DFT results

Formula, Space group, System, experiment, Method, Result
orthorhombic Y2Ga4ScAlN8, Amm2, -, -, r²SCAN, threshold energy for strong absorption (10 per micrometer) 3.493 eV; reflectance R at λ = 589 nm 20.28 %; refractive index at 589 nm 2.639; optical constant k at λ = 589 nm 0.000; refractive index at 193 nm 2.307; optical constant k at λ = 193 nm 1.738
anorpiment (diarsenic trisulfide), -, 2 GPa, As2S3 (amorphous) at ambient pressure: refractive index 2.412 (at 3800 nm), HSE06+D3(BJ), threshold energy for strong absorption (10 per micrometer) 3.159 eV; reflectance R at λ = 589 nm 24.45 %; refractive index at 589 nm 2.956; optical constant k at λ = 589 nm 0.000; refractive index at 193 nm 2.374; optical constant k at λ = 193 nm 2.124
monoclinic Ga7P2As3Sb2, Cm, 2 GPa, -, r2SCAN-L, threshold energy for strong absorption (10 per micrometer) 2.023 eV; reflectance R at λ = 589 nm 40.64 %; refractive index at 589 nm 4.427; optical constant k at λ = 589 nm 0.616; refractive index at 193 nm 1.089; optical constant k at λ = 193 nm 2.604
hexagonal LaSeH, P-6m2, using the LuSeH cell parameters, -, HSEsol, threshold energy for strong absorption (10 per micrometer) 3.848 eV; reflectance R at λ = 589 nm 24.58 %; refractive index at 589 nm 2.966; optical constant k at λ = 589 nm 0.000; refractive index at 193 nm 2.304; optical constant k at λ = 193 nm 2.385
tetragonal bismuthyl bromide, -, -4.5% biaxial strain parallel to (001), "BiOBr (layered BiOBr, P4/nmm): refractive index 2.2 (nanostructure, at 1550 nm, in the basal plane, spectral ellipsometry)", HSE06+D3, threshold energy for strong absorption (10 per micrometer) 4.755 eV; reflectance R at λ = 589 nm 16.86 %; refractive index at 589 nm 2.393; optical constant k at λ = 589 nm 0.000; refractive index at 193 nm 2.767; optical constant k at λ = 193 nm 1.802
Mg2Ta2O7, C2/m, -1.5% uniaxial strain along [100], -, PBEsol, threshold energy for strong absorption (10 per micrometer) 4.516 eV; reflectance R at λ = 589 nm 11.84 %; refractive index at 589 nm 2.049; optical constant k at λ = 589 nm 0.000; refractive index at 193 nm 2.432; optical constant k at λ = 193 nm 0.752
orthorhombic Cd5ZnSTe5, Pmm2, -, -, PBEsol, threshold energy for strong absorption (10 per micrometer) 2.172 eV; reflectance R at λ = 589 nm 29.89 %; refractive index at 589 nm 3.357; optical constant k at λ = 589 nm 0.410; refractive index at 193 nm 1.308; optical constant k at λ = 193 nm 2.264
Ga2SeSTe, Cc, +3% shear strain between [010] and [001], -, B1WC, threshold energy for strong absorption (10 per micrometer) 3.200 eV; reflectance R at λ = 589 nm 20.98 %; refractive index at 589 nm 2.691; optical constant k at λ = 589 nm 0.000; refractive index at 193 nm 2.338; optical constant k at λ = 193 nm 2.112
tetragonal LaScOS2, P4/nmm, using the LaScOSe2 cell parameters, -, HSE06, threshold energy for strong absorption (10 per micrometer) 3.367 eV; reflectance R at λ = 589 nm 19.25 %; refractive index at 589 nm 2.563; optical constant k at λ = 589 nm 0.020; refractive index at 193 nm 1.958; optical constant k at λ = 193 nm 1.198
monoclinic Ru2As3P, Pm, -, -, r2SCAN+rVV10, threshold energy for strong absorption (10 per micrometer) 1.408 eV; reflectance R at λ = 589 nm 44.50 %; refractive index at 589 nm 4.737; optical constant k at λ = 589 nm 1.107; refractive index at 193 nm 1.539; optical constant k at λ = 193 nm 3.077
CuGa2PSe2, I-4m2, -, -, r²SCAN, threshold energy for strong absorption (10 per micrometer) 1.929 eV; reflectance R at λ = 589 nm 30.00 %; refractive index at 589 nm 3.306; optical constant k at λ = 589 nm 0.591; refractive index at 193 nm 2.135; optical constant k at λ = 193 nm 2.345
trigonal SrMg2Te3, P-3m1, -, -, HSE12s, threshold energy for strong absorption (10 per micrometer) 3.153 eV; reflectance R at λ = 589 nm 23.71 %; refractive index at 589 nm 2.898; optical constant k at λ = 589 nm 0.000; refractive index at 193 nm 1.664; optical constant k at λ = 193 nm 2.430
orthorhombic SrMgZnSb2, Cmc21, -, -, r²SCAN, threshold energy for strong absorption (10 per micrometer) 1.965 eV; reflectance R at λ = 589 nm 44.39 %; refractive index at 589 nm 4.876; optical constant k at λ = 589 nm 0.740; refractive index at 193 nm 0.750; optical constant k at λ = 193 nm 2.151
orthorhombic Tl2LiAgBr2Cl2, Pmm2, using the Cs2LiAgBr2Cl2 cell parameters, -, PBEsol, threshold energy for strong absorption (10 per micrometer) 3.263 eV; reflectance R at λ = 589 nm 15.34 %; refractive index at 589 nm 2.288; optical constant k at λ = 589 nm 0.000; refractive index at 193 nm 1.325; optical constant k at λ = 193 nm 1.006
HgMoO4, P2/c, -, -, HSE06, threshold energy for strong absorption (10 per micrometer) 3.900 eV; refractive index at 589 nm 2.362; optical constant k at λ = 589 nm 0.000; refractive index at 193 nm 1.934; optical constant k at λ = 193 nm 1.380
orthorhombic Zn8SeTe7, Pmm2, [100]–[001] shear strain: +1.2%, -, TPSSh, threshold energy for strong absorption (10 per micrometer) 3.062 eV; reflectance R at λ = 589 nm 25.62 %; refractive index at 589 nm 3.049; refractive index at 193 nm 1.818